Computed values

MgRhIrS4 in Imma, temperature: 300 / hybrid DFT (HSE06) / BTE-calculated κ_latt in the direction of easiest heat flow at room temperature (DFT-HSE06) 34.34 W/mK / HSE06-BTE average κ_lat at room temperature with no isotope scattering 30.85 W/mK / fraction of the scattering of heat-carrying phonons arising from four-phonon (4ph) processes in an HSE06 Boltzmann transport calculation at room temperature 3.0 % / phonon mean free path at 50% cumulative lattice thermal conductivity at room temperature (BTE, HSE06) 260.3 nm / κL along a at room temperature (HSE06, BTE) 34.34 W/mK / lattice thermal conductivity along the b axis at room temperature from the Boltzmann transport equation with HSE06 28.14 W/mK
Ti3BeB5 in Cmcm / DFT (r2SCAN) / formation energy per atom -0.95 eV/atom
monoclinic yttrium nickelate perovskite / r2SCAN+U / theoretical lowest direct bandgap 0.53 eV
TiTaC2 in R-3m / G0W0 from r2SCAN / τe at 2 eV (G₀W₀) 8.0 fs / mean free path for inelastic scattering of 2 eV electrons at the G0W0 level 3.7 nm / mean free path for inelastic scattering of 5 eV electrons at the G0W0 level 0.8 nm / G0W0 quasiparticle lifetime of holes 2 eV below the Fermi level 14.5 fs / hot-hole inelastic mean free path λh at 2 eV from one-shot GW 10.5 nm
ScCu7As in P4/nmm / DFT (r2SCAN) / cell volume per atom 13.0 Å^3/atom
InAlF6 in P312 / DD-r2SCANH with spin-orbit coupling / theoretical band gap 11.21 eV
K5Na2Sr2Te3 in P-3m1 / r2SCAN+rVV10 / compression modulus 7 GPa
titanium(IV) sulfide (TiS2) in R-3m, (0001) surface / r2SCAN+D4 / surface energy γ 0.13 J m⁻²
ZrBe2 in P6/mmm / DFT (r2SCAN) / ρ 4.43 g cm⁻³ / decomposition energy ΔEd (compound minus competing phases) 23 meV atom⁻¹ / DOS(EF) 0.56 per eV per atom; vs measured: density = 4.429 g/cm³ (X-ray density)
tungstenite (tungsten disulphide) in P63/mmc / r2SCAN+rVV10 / formation energy per atom -0.91 eV/atom; vs measured: formation enthalpy = -259.4 kJ/mol (thermochemical tables)
Pb3Hf2O9F2 in C2/c / r2SCAN+rVV10 / cell volume per atom 13.5 Å^3/atom
NaC6 (001) surface in Pmmm / DFT (r2SCAN) / vacuum work function 2.72 eV